Simulation summary

Measurements on unstrained BrRb (Fm-3m) find a static permittivity of 4.7 (bulk). With PBEsol+D3(BJ), we obtain for BrRb (#221) ((001)-plane biaxial strain: +2%, cell clamped out of plane) a static k value of 7.2.

Experimentally, unstrained GeO2 (P42/mnm) has a static permittivity of 14.5 (single crystal, in the basal plane, infrared reflectance). Calculations on argutite (GeO₂) (-1% isotropic strain within the (001) plane) with GGA-PBEsol yield a static k value of 13.4.

Calculations on 2H-AgGaO₂ with GGA-PBEsol yield a static k value of 11.3.

As measured, unstrained YInO3 (hexagonal, P63cm) has a static permittivity of 10 (298 K, impedance analysis). Calculations on YInO3 (R32) (on the lattice of YScO3) with GGA-PBEsol yield a static k value of 13.1.

Calculations on Li₂O₆SbTa (#146) (P = 6 GPa) with GGA-PBE yield a static k value of 22.2.

Calculations on AlLa₂O₆Sc (#148) (cell parameters taken from La₂LuAlO₆) with LDA yield a static k value of 39.9.

In experiments on unstrained ZnSe (F-43m), the static permittivity is 9.1 (unclamped). Calculations on zinc-blende ZnSe (F-43m) (+1% biaxial strain in the (001) plane) with GGA-PBE (remark: doubtful) yield a static k value of 11.1.

Calculations on Mg₂O₃Zn (#139) ((001)-plane biaxial strain: +1.5%, cell clamped out of plane) with GGA-PBEsol yield a static k value of 15.9.

In the lab, AlN (F-43m) shows a static permittivity of 8.07 (film, from the ellipsometric dielectric function). With PBE+D4, we obtain for AlN (#216) (uniaxially strained by +1.5% along [111], zero transverse strain) a static k value of 8.5.

With GGA-PBE, we obtain for AlIn₂P₃ (#156) (+2% isotropic strain within the (112̄0) plane) (remark: doubtful) a static k value of 13.7.

Calculations on Al5P4As (Imm2) (-2% uniaxial strain along [100]) with GGA-PBEsol (remark: doubtful) yield a static k value of 10.7.

With GGA-PBE, we obtain for AlGaIn₂O₆ (#187) a static k value of 11.9.

Experiment gives Se2W (P63/mmc) a static permittivity of 16 (in the basal plane). Calculations on 2H-Se₂W (#194) with r2SCAN+D3(BJ) yield a static k value of 12.0.

With GGA-PBE, we obtain for alpha-AlNaO₂ (+0.5% [11̄00] uniaxial strain) a static k value of 8.9.

Calculations on In₂N₃Y (#164) with r²SCAN yield a static k value of 37.1.

When unstrained O2Si (amorphous, fused quartz) is measured, the static permittivity is 3.78 (at 1 kHz). With GGA-PBEsol, we obtain for stishovite (O₂Si) (#136) (uniaxially strained by +4.5% along [110], zero transverse strain) a static k value of 15.2.